Computed values

crystal	space group	functional	volume [Å^3/atom]	experiment
LiMnO2	P21/c	PBEsol	8.7	LiMnO2 (Pmmn): volume 9.26 Å³/atom (diffraction)
CoF2	No. 164	r2SCAN+U	11.6	CoF2 (P42/mnm): volume 11.68 Å³/atom (diffraction)
Sc2AgAl	No. 225	PBE	20.2	-
TlPt2S3	No. 164	r2SCAN+rVV10	21.3	-
MgPt	No. 198	PBE	16.5	-
NaLiO	No. 139	r2SCANh	14.8	-
Y4RhGa12	Im-3m	r²SCAN	18.4	-
NaMn2O3(OH)	No. 2	r2SCAN+U+rVV10	10.5	-
Tl2NiMnCl6	No. 123	r2SCAN+U	24.0	-
AgAu2InI6	I-4	PBE	59.9	-
Ra4SrUO8	No. 1	r²SCAN	21.3	-
Hf8B3Te6	No. 166	r2SCAN+rVV10	20.9	-
wurtz-stannite Cu2ZnGeTe4	-	r²SCAN	27.2	-
BaMn2AsP	No. 107	r²SCAN	22.3	-
CoOF	No. 31	r2SCAN+U	10.5	-
SrTh2I6	No. 12	r2SCAN+rVV10	39.8	-